crystal  symmetry  case  functional  result  measured
Ac3 Li1 Mn1 O6  R-3c, rhombohedral  -  r2SCAN0  volume 14.2 Å³/atom  -
Re4 Y1 Zr1 (21-30)  P63mc, hexagonal  -  r²SCAN  surface energy 2.66 J/m2  -
ordered InSe0.5S0.5  R3m, rhombohedral  -  r2SCAN+rVV10  volume 27.9 Å³/atom  -
Ag1 As1 Cu2 Te4  I-42m, tetragonal  -  r²SCAN  bulk modulus 52 GPa  -
Zr7SnO16  P-1  -  r²SCAN  density 5.94 g/cm³; energy above competing phases 22 meV/atom; cohesive energy 7.18 eV/atom  -
ordered Mg0.8Cd0.2O  P21/m, monoclinic  -  r2SCANh  computed least direct gap 3.82 eV; density 4.06 g/cm³; energy above competing phases 110 meV/atom  -
elpasolite Cs2NaLaF6  Fm-3m, cubic  -  r²SCAN  magnetic moment 0.00 μB/atom  -
Ga10 Ni3 Pd2 (01-18)  R-3m, rhombohedral  spin-restricted  r²SCAN  surface energy 1.12 J/m2  -
Cs1 H1 Pb26 Se26  Fm-3m, cubic  -  r²SCAN  bulk modulus 47 GPa  -
As1 Ge1 Pd1  P213, cubic  -  r²SCAN  volume 18.4 Å³/atom  -
Ra1 Te1  P63/mmc, hexagonal  -  r2SCAN+rVV10  magnetic moment 0.00 μB/atom  -
Y3Zr2PbSn2  Cmcm  -  r²SCAN  largest atomic moment 0.33 μB; magnetisation 0.00 T; size of the spin polarisation at Fermi level 0.00 %; lead of parallel spins over the best other order -6 meV per magnetic atom  -
Fe2 O4 Si1  Pnma, orthorhombic  double counting: following, kelvin: 600  PBEsol+DMFT at 600 K  magnetic ions' share of the states at the poorer edge of the gap by DMFT, taken as 0 if there is no gap or a wide band sets it 0.00 %  -
4Hc-TaSe2  P63mc  -  r2SCAN+rVV10  formation energy -0.94 eV/atom  -
Bi2 O3  P213, cubic  -  r²SCAN  volume 19.1 Å³/atom  Bi2 O3 (P-421c): volume 16.91 Å³/atom (diffraction)
CuMgTeSe3O10  P1  -  r2SCAN+U+rVV10  computed least direct gap 2.16 eV  -